{"formula": "orthorhombic HfTiVN3", "sg": "Imm2", "xc": "PET-OMat-S (machine-learned potential)", "formation energy [eV atom⁻¹]": -1.52}
{"formula": "trigonal ordered VSnS3Te0.5Se0.5", "sg": "P3m1", "xc": "DFT (r2SCAN)", "remark": "doubtful: it includes the strain energy of another functional's geometry", "formation energy [eV atom⁻¹]": -0.64}
{"formula": "rhombohedral BiSbSe2Te", "sg": "R3m", "case": "two-dimensional crystal, 1-layer-thick film", "xc": "PBEsol+D3(BJ)", "formation energy [eV atom⁻¹]": -0.11}
{"formula": "tetragonal scheelite BiVO4", "sg": "I41/a", "xc": "DFT-PBEsol", "formation energy [eV atom⁻¹]": -2.05}
{"formula": "monoclinic ordered Hf0.5Ti0.5O2", "sg": "C2/m", "xc": "DFT-PBE", "formation energy [eV atom⁻¹]": -3.22, "measured": "HfTiO4 (orthorhombic alpha-PbO2 type, disordered, Pbcn): formation enthalpy -2034 kJ/mol (powder, 298 K, oxide-melt solution calorimetry with tabulated oxide enthalpies)"}
{"formula": "TiGe2O6", "sg": "C2", "xc": "DFT-PBEsol", "formation energy [eV atom⁻¹]": -2.08}
{"formula": "monoclinic BiSb3S3Te3", "sg": "Cm", "case": "two-dimensional crystal, 1-layer-thick film", "xc": "PBE+D3(BJ)", "formation energy [eV atom⁻¹]": -0.17}
{"formula": "rhombohedral ordered Si0.875Ge0.125", "sg": "R3", "xc": "MACE-MPA-0 (machine-learned potential)", "formation energy [eV atom⁻¹]": 0.15}
{"formula": "hexagonal Ta2NbN3", "sg": "P-62c", "xc": "DFT-PBEsol", "formation energy [eV atom⁻¹]": -1.34}
{"formula": "monoclinic In8Ga2PNAs8", "sg": "C2", "xc": "DFT-PBEsol", "formation energy [eV atom⁻¹]": -0.14}
{"formula": "tetragonal Y5Ir3", "sg": "P4/ncc", "xc": "PET-MAD-S 1.6 (machine-learned potential)", "formation energy [eV atom⁻¹]": -0.85}
{"formula": "rhombohedral ordered Y2Al0.5Ga0.5N3", "sg": "R3", "xc": "PET-OMat-S+D3(BJ) (machine-learned potential)", "formation energy [eV atom⁻¹]": -1.36}